Calculated properties

We ran HSE06@PBE on InGa3C6N12 [R3] and found that its computed band gap is 3.1 eV.

We ran LDA on a (0001) film of Ir1 Mn3 (thickness: approx. 8 Å) and found that its average DOS within approximately ±0.2 eV of the Fermi level is 1.221 states/eV per atom.

When Eu4ClF7 [P-43m] is calculated with SevenNet-l3i5 (machine-learned potential), the volume per atom is 18 Å3/atom.

Experiment gives bulk O3 Sc2 (cubic, Ia-3) a band gap of 6.0 eV. We ran r²SCAN on O3 Sc2(100) surface [No. 12] (5.6 Å thick film) and found that its computed band gap is 4.3 eV.

When Be1 Mg1 O2(112̄0) surface [No. 156] (7.5 Å thick film) is calculated with GGA-PBEsol, the IP is 5.3 eV.

When a neutral B-site vacancy (site 1 of 3) in B4 Co1 Fe3 [No. 38] (24 atoms per supercell) is calculated with GGA-PBEsol, the average outward relaxation of the first-neighbor shell around the defect is -0.022 Å and the largest host-atom relaxation distance is 0.049 Å.

We ran SevenNet-l3i5 (machine-learned potential) on Lu1 Nb1 O8 Si2 [No. 119] and found that its arithmetic mean of the Voigt and Reuss shear moduli is 90.30 GPa, its Young's modulus (Voigt–Reuss–Hill average) is 237.6 GPa, its elastic stiffness coefficient c11 is 377.6 GPa, its elastic stiffness coefficient c12 is 83.14 GPa, its elastic stiffness coefficient c13 is 144.5 GPa and its elastic stiffness coefficient c33 is 456.9 GPa.

We ran GGA-PBE on a neutral Sn-site vacancy (site 2 of 2) in ordered Sn₀.₇₅Si₀.₂₅O₂ [No. 12] (supercell size: 36 atoms, reference: pure elements) and found that its formation enthalpy is 10.1 eV.

When C1 Sn1(101̄0) surface [No. 186] (slab thickness 9.2 Å, H-passivated) is calculated with GGA-PBE, the computed band gap is 1.8 eV.

We ran GGA-PBEsol on Br1 K1 O3 [No. 160] and found that its harmonic mean of the directional hole effective masses is 1.362 m₀.

We ran r²SCAN on N2 Nb1 Zr1(112̄0) surface [No. 187] (9.2 Å thick film) and found that its E_vac − EF is 3.9 eV.

We ran r²SCAN on C2 Si3 [No. 8] and found that its average DOS within approximately ±0.4 eV of the Fermi level is 0.144 states/eV per atom.

In experiments on La2Al2I (P63/mmc), a = 4.372, c = 17.605 Å. We ran r²SCAN on La2Al2I [P63/mmc] and found that its lattice constant a is 4.398 Å and its c lattice constant is 17.80 Å.

We ran PW91 on a neutral O-site vacancy in antifluorite Li₂O (supercell of 48 atoms, under lithium-rich conditions) (remark: doubtful: it includes the strain energy of another functional's geometry) and found that its formation enthalpy is 1.3 eV.

When Al2 N1 P1 [No. 166] is calculated with GGA-PBEsol, the volume per atom is 12 Å3/atom.

We ran GGA-PBE on Ca1 Cd1 Zn1 [No. 46] and found that its volume per atom is 24 Å3/atom.